{"formula": "monoclinic Ga₂TeSe", "sg": "Cm", "expt.": "GaTe0.5Se0.5 (alloy, monoclinic, C2/m): band gap 1.8 eV (nanostructure, photoluminescence)", "xc": "PBE+D3(BJ)", "calculated lowest direct bandgap [eV]": 0.886}
{"formula": "η-AuSn₄", "sg": "Ccce", "case": "(001) slab, film 12.9 angstroms in thickness", "xc": "DFT (LDA)", "remark": "doubtful: it includes the strain energy of another functional's geometry", "γ_surf [J m⁻²]": 0.7}
{"formula": "monoclinic GaVTe₄", "sg": "P2/m", "case": "neutral tellurium monovacancy (next to 2 Ga and 1 V), 24 atoms per supercell, pure elements as reference", "xc": "PBE+D3(BJ)", "energy of formation [eV]": 1.1}
{"formula": "InAlN2", "sg": "R-3m", "case": "(11-20) surface, 9.2 Å film", "xc": "PET-OMAD-S (machine-learned potential)", "γ_surf [J m⁻²]": 2.0}
{"formula": "rhombohedral YLuAsBi", "sg": "R3m", "case": "(11-20) slab, film 6.3 angstroms in thickness", "xc": "DFT-PBEsol", "calculated Eg [eV]": 0.0}
{"formula": "trigonal HfSn₃S₈", "sg": "P-3m1", "case": "sheet, 1 ML", "xc": "rev-vdW-DF2", "E_vac − E_VBM [eV]": 7.1}
{"formula": "rhombohedral Sn₃Si₅", "sg": "R3m", "case": "antimony-on-tin substitution (site 1 of 3), 8.33% Sb-doped, under +1.6% (0001) epitaxial strain", "xc": "DFT (LDA)", "N(E) within ~0.4 eV of EF [states/eV per atom]": 0.125}
{"formula": "orthorhombic Mg₂ZnO₃", "sg": "Immm", "case": "(001) slab, film 4.5 angstroms in thickness", "xc": "PW91", "electron affinity χ [eV]": 3.2}
{"formula": "HfSeTe", "sg": "P3m1", "case": "sheet, 3 layers", "xc": "PW91", "remark": "doubtful", "work function φ [eV]": 4.9}
{"formula": "orthorhombic TaWMoP₃", "sg": "Amm2", "case": "carbon-on-phosphorus substitution (next to 4 Mo and 2 W), 6.67% C-doped", "xc": "DFT-r2SCAN", "lattice parameter along the a axis [Å]": 3.200, "unit cell dimension b [Å]": 3.244, "unit-cell edge length c [Å]": 16.92, "average distance from the dopant site to its 6 nearest neighbors [Å]": 2.340, "atomic volume change ΔΩ/Ω0 [%]": -1.792}
{"formula": "FeCo2Pt3", "sg": "P4/mmm", "xc": "MACE-MPA-0 (machine-learned potential)", "G_Hill [GPa]": 103.3, "Young's modulus (Voigt–Reuss–Hill average) [GPa]": 268.9, "C11 [GPa]": 402.9, "C12 [GPa]": 110.8, "C13 [GPa]": 177.1, "C33 [GPa]": 295.7}
{"formula": "monoclinic HgAlInS₂Se₂", "sg": "C2", "case": "neutral mercury monovacancy, calculated in a cell of 35 atoms", "xc": "r2SCAN+D3(BJ)", "net spin magnetic moment per cell [μB]": 2, "maximum spin magnetic moment on a single atom [μB]": 0.320}
{"formula": "CuPt-ordered InGaSb2", "sg": "R3m", "xc": "PET-OMat-S+D3(BJ) (machine-learned potential)", "average volume per atom [Å³ per atom]": 32}
{"formula": "Ba2SrSi6N2O12", "sg": "P3", "xc": "DFT-r2SCAN", "ρ_calc [g/cc]": 4.031, "average nearest-neighbor distance [Å]": 1.766, "lattice parameter along the a axis [Å]": 7.493, "unit-cell edge length c [Å]": 6.361, "mean bond length at the Ba site for 6-fold coordination [Å]": 2.812, "mean bond length at the Sr site for 6-fold coordination [Å]": 2.745}
{"formula": "hexagonal IrCu", "sg": "P-6m2", "case": "(11-20) slab, film 4.0 angstroms in thickness", "xc": "WC", "work function φ [eV]": 4.5}
{"formula": "Na3Sb", "sg": "Cmcm", "case": "under -1.2% of biaxial strain in the (11-20) plane", "expt.": "Na3Sb (hexagonal, P63/mmc): band gap 1.1 eV (n-type photocathode)", "xc": "PBE0", "calculated maximum gap around the Fermi energy [eV]": 1.961, "calculated energy of the lowest unoccupied state relative to the highest occupied state [eV]": 1.961}
{"formula": "zinc blende copper(I) chloride", "sg": "F-43m", "case": "(110) slab, film 5.6 angstroms in thickness", "xc": "DFT-PBEsol", "electron affinity χ [eV]": 3.9}
{"formula": "C54-titanium disilicide", "case": "(001) slab, film 8.4 angstroms in thickness", "xc": "DFT (LDA)", "N(E) within ~0.2 eV of EF [states/eV per atom]": 0.719}
{"formula": "PtS2", "sg": "P-3m1", "case": "sheet, 4 layers", "xc": "PET-OMat-S+D3(BJ) (machine-learned potential)", "cleavage energy [J m⁻²]": 0.6}
{"formula": "cubic perovskite strontium titanate", "case": "neutral strontium monovacancy, 35 atoms per supercell, pure elements as reference", "xc": "vdW-DF-cx", "remark": "doubtful: it includes the strain energy of another functional's geometry", "energy of formation [eV]": 9.5}
{"formula": "monoclinic Y₂ScInGa₂N₆", "sg": "Cm", "xc": "DFT-HSE06", "remark": "doubtful: it includes the strain energy of another functional's geometry", "energy relative to the composition-weighted average of Sc₃InGa₂N₆ and Y₃InGa₂N₆ in their Cm forms [meV/atom]": 20.93}
{"formula": "SrCu2Sb2", "sg": "P4/nmm", "case": "(100) surface, 9.0 Å film", "xc": "DFT-PBEsol", "work function φ [eV]": 4.1}
{"formula": "orthorhombic titanium dioxide (TiO₂)", "sg": "Pnma", "expt.": "TiO2 (rutile, P42/mnm): formation enthalpy -944.75 kJ/mol (298.15 K, oxygen combustion calorimetry)", "xc": "DFT-r2SCAN", "remark": "doubtful: it includes the strain energy of another functional's geometry", "E_form [eV atom⁻¹]": -3.3}
{"formula": "cubic RhPt₃", "sg": "Pm-3m", "xc": "AM05", "remark": "doubtful: it includes the strain energy of another functional's geometry", "enthalpy of mixing ΔH_mix with respect to pure Fm-3m platinum and Fm-3m rhodium [meV/atom]": -6.492}
{"formula": "orthorhombic Ni₂GaBi", "sg": "Pmn2₁", "case": "(100) slab, film 6.1 angstroms in thickness", "xc": "MACE-MPA-0 (machine-learned potential)", "γ_surf [J m⁻²]": 1.0}
{"formula": "trigonal Cd₅MgS₅Se", "sg": "P31m", "case": "(10-10) slab, film 12.4 angstroms in thickness", "xc": "CHGNet 0.3.0 (machine-learned potential)", "γ_surf [J m⁻²]": 0.2}
{"formula": "rhombohedral GeBi₂Te₄", "sg": "R-3m", "case": "sheet, layer count 2", "expt.": "bulk GeBi2Te4 (R-3m): band gap 0.2 eV (0 K)", "xc": "DFT-HSE06", "calculated lowest direct bandgap [eV]": 1.098}
{"formula": "tetragonal RhNiAs", "sg": "P4/nmm", "case": "(100) slab, film 7.1 angstroms in thickness", "xc": "DFT-r2SCAN", "work function φ [eV]": 4.8}
{"formula": "GeSb2Se2Te2", "sg": "R3m", "case": "sheet, 2 layers", "xc": "rev-vdW-DF2", "remark": "doubtful", "electron affinity χ [eV]": 5.7}
{"formula": "rhombohedral Cd₂SSe", "sg": "R3m", "case": "(11-20) slab, film 4.3 angstroms in thickness", "xc": "PET-MAD-S 1.6 (machine-learned potential)", "γ_surf [J m⁻²]": 0.3}
{"formula": "trigonal manganese(II) metaphosphate (MnP₂O₆)", "sg": "P-31m", "case": "neutral oxygen self-interstitial, calculated in a cell of 27 atoms", "xc": "DFT-PBEsol", "largest host-atom relaxation distance [Å]": 0.809}
{"formula": "orthorhombic magnesium chloride (MgCl₂)", "sg": "Pna2₁", "xc": "LAK", "conduction-band effective mass [m₀]": 0.44}